Crystal & Symmetry & Case & Method & Result & experiment \\
\hline
manganese nickel nitride (Mn3NiN) & I4/mcm, tetragonal & - & r²SCAN & magnetic moment 0.00 Bohr magnetons per atom & - \\
AlK2RbF6 & Fm-3m, cubic & - & r²SCAN & occupied Rb p-band center -6.65 eV; p-band separation ΔE = E_bottom(F p) − E_top(Rb p) 2.10 eV & - \\
CoCuKSe2 & I-4m2, tetragonal & - & r²SCAN & modulus of elasticity in shear 16 GPa; Young's modulus 42 GPa & - \\
TaHfLuO6 & P2/c, monoclinic & - & r²SCAN & average volume per atom 12.4 A^3/atom & - \\
MnNa2F4 & Pbam, orthorhombic & - & r2SCAN+U & ρ_calc 3.33 g/cm³; energy above the lowest-energy combination of other phases -1 meV/atom & - \\
ZnCuKF6 & F-43m, cubic & - & r²SCAN & ρ_calc 3.94 g/cm³; cohesive energy 3.59 eV/atom & - \\
RuC2N2 & P-31m, trigonal & - & r²SCAN & E_form 0.44 eV/atom & - \\
IrSiS & P21/c & - & r2SCAN+rVV10 & ρ_calc 8.95 g/cm³; energy above the lowest-energy combination of other phases 73 meV/atom; cohesive energy 5.81 eV/atom & - \\
BiYCl6 & P-3, trigonal & - & r2SCAN+D4 & magnetic moment 0.00 Bohr magnetons per atom & - \\
RhW2Sc & P4mm, tetragonal & - & r²SCAN & modulus of elasticity in shear 74.9 GPa; Young's modulus 199 GPa & - \\
CrAl3O6 & R3, rhombohedral & - & r2SCAN+U & calculated min. direct gap 4.08 eV & - \\
TiCr2CdO6 & R3, rhombohedral & - & r2SCAN+U & largest local moment 2.44 μB; saturation magnetisation μ_0M_s 0.00 T; energetic preference for ferromagnetism over the lowest-lying alternative ordering -8 meV per magnetic atom & - \\
MoAlO3 & R-3, rhombohedral & - & r²SCAN & magnetic moment 0.00 Bohr magnetons per atom & - \\
InPd2Nb2 & P4/mbm, tetragonal & - & r²SCAN & ρ_calc 9.64 g/cm³; energy above the lowest-energy combination of other phases 198 meV/atom; cohesive energy 4.87 eV/atom; density of states at the Fermi energy 0.48 per eV per atom & - \\
cesium nickel tribromide (CsNiBr3) & P63/mmc, hexagonal & - & r2SCAN+rVV10 & average volume per atom 28.6 A^3/atom & - \\
Be2Ca2SiN4 & P21, monoclinic & no spin & GGA-PBE & E_form -1.01 eV/atom & - \\
CuAl & P-6m2 & - & r²SCAN & average volume per atom 13.3 A^3/atom & CuAl (C2/m): volume 14.03 Å³/atom (diffraction) \\
Th2ReOs3 & R-3m & - & r2SCAN, from the elastic constants & longitudinal elastic wave velocity of the polycrystalline aggregate 3.95 km s⁻¹; transverse elastic wave velocity vt of the polycrystalline material 1.61 km s⁻¹; Debye characteristic temperature from elastic data 200 K & - \\
Co2SiSe4 & I-4, tetragonal & - & r2SCAN+rVV10 & largest local moment 2.26 μB; saturation magnetisation μ_0M_s 0.00 T; energetic preference for ferromagnetism over the lowest-lying alternative ordering -118 meV per magnetic atom & - \\
AlFe3Co2O8 & R3m, rhombohedral & transition: Curie & r2SCAN+U fit to orders, Monte Carlo & Curie point from a fit to magnetic orderings 254 K & CoAl0.5Fe1.5O4 (alloy, spinel, Fd-3m): Curie temperature 610 K (powder, ferrimagnetic Néel temperature, VSM magnetization) \\
Li2MgBr4 & Cmmm & - & GGA-PBE & magnetic moment 0.00 Bohr magnetons per atom & - \\
NaV2F6 & Pmn21 & - & r²SCAN & ρ_calc 3.49 g/cm³; energy above the lowest-energy combination of other phases 14 meV/atom; cohesive energy 4.92 eV/atom; density of states at the Fermi energy 0.39 per eV per atom & - \\
barium manganese niobate (Ba3MnNb2O9) & P-3m1, trigonal & - & GGA-PBE & E_form -2.73 eV/atom & - \\
Mn2LaKGe2 & P4/nmm, tetragonal & - & r²SCAN & E_form -0.44 eV/atom & - \\
NiFeOF3 & Pmn21 & - & r2SCAN+rVV10 & average volume per atom 10.8 A^3/atom & - \\
Cs2CuSbBr6 & Amm2 & - & HSEsol & calculated bandgap energy 2.79 eV & - \\
Au2La & P6/mmm, hexagonal & - & r²SCAN & modulus of elasticity in shear 16 GPa; Young's modulus 44 GPa & - \\
Fe4NaAs4 & P4mm, tetragonal & transition: Néel & PBE linear response & θCW (linear response) -1647 K & - \\
Eu3Li4GeAs2 & R-3m, rhombohedral & - & r2SCAN+rVV10 & bulk modulus K 39 GPa & - \\
In2ZrBr6 & P4/mnc & - & r2SCAN+rVV10 & ρ_calc 4.70 g/cm³; energy above the lowest-energy combination of other phases 5 meV/atom; cohesive energy 3.48 eV/atom & - \\
chalcopyrite AGSe & - & - & r²SCAN & E_form -0.54 eV/atom & formation enthalpy -239.4 kJ/mol (298 K, EMF) \\
diniobium nitride (Nb2N) & I41/amd, tetragonal & - & r²SCAN & ρ_calc 8.31 g/cm³; energy above the lowest-energy combination of other phases 98 meV/atom; cohesive energy 6.84 eV/atom; density of states at the Fermi energy 0.44 per eV per atom & Nb2N (phase not stated): density 8.31 g/cm³ (X-ray) \\